{"formula": "lithium chloride (LiCl)", "sg": "P63/mmc", "xc": "HSE06", "computed electronic band gap [eV]": 7.7, "experiment": "LiCl (Fm-3m): band gap 9.4 eV"}
{"formula": "Th5Si3", "sg": "P63/mcm", "xc": "r2SCAN", "density [g/cc]": 9.52, "decomposition energy ΔE_d (compound minus competing phases) [meV per atom]": 85, "energy of cohesion [eV/atom]": 6.02, "electronic density of states at the Fermi level N(E_F) [per eV per atom]": 0.58}
{"formula": "BGe3N3O3", "sg": "P63/m", "xc": "r2SCAN", "enthalpy of formation [eV/atom]": -1.1}
{"formula": "strontium zinc niobate (Sr3ZnNb2O9)", "sg": "P-3m1", "xc": "HSE06", "computed smallest direct gap [eV]": 4.62}
{"formula": "PbBiInSe3 (lead bismuth indium selenide)", "sg": "P3m1", "xc": "r2SCAN", "average volume per atom [Å3/atom]": 29}
{"formula": "Na3NbO4", "sg": "R3m", "xc": "r2SCAN", "high-frequency dielectric constant": 2.97, "wavenumber of the softest optical phonon [cm-1]": -70, "maximum zone-center phonon frequency with LO-TO splitting [cm-1]": 800}
{"formula": "LaCuGe2 (lanthanum copper germanide)", "sg": "Cmcm", "case": "(131) face", "xc": "r2SCAN", "surface formation energy [J m-2]": 0.9}
{"formula": "B2C3Sc8", "sg": "R-3m", "xc": "r2SCAN", "average volume per atom [Å3/atom]": 17}
{"formula": "sulvanite-type copper tantalum selenide", "xc": "r2SCAN", "high-frequency dielectric constant": 6.81}
{"formula": "NaCd2 intermetallic", "sg": "P6/mmm", "xc": "r2SCAN", "bulk resistivity at room temperature [μΩ·cm]": 12}
{"formula": "NaTi2N3 (sodium titanium nitride)", "sg": "Cmc21", "xc": "r2SCAN", "enthalpy of formation [eV/atom]": -1.4}
{"formula": "Cs3AgAuI5", "sg": "Cc", "xc": "r2SCAN+rVV10", "average volume per atom [Å3/atom]": 42}
{"formula": "ThPtGa intermetallic", "sg": "P-62m", "xc": "PBEsol", "net spin moment [μB/atom]": 0.0}
{"formula": "dilithium metasilicate (Li2SiO3)", "sg": "Cmc21", "case": "wavelength: 1064", "xc": "at 1064 nm, r2SCAN carried to HSE06's gap by Miller's rule", "effective NLO coefficient at 1064 nm for optimised phase-matching angles [pm/V]": 0.10, "phase-matched figure of merit d_eff²/n³ at 1064 nm [pm²/V²]": 0.00, "powder SHG coefficient at 1064 nm [pm/V]": 0.24, "maximum second-order NLO coefficient d with the second harmonic co-polarized with the 1064 nm pump [pm/V]": 0.55}
{"formula": "Li2Sr2H5Cl", "sg": "P4mm", "xc": "r2SCAN", "net spin moment [μB/atom]": 0.0}
{"formula": "CaHo3Ni4B16 (calcium holmium nickel boride)", "sg": "Pm", "xc": "r2SCAN", "enthalpy of formation [eV/atom]": -0.5}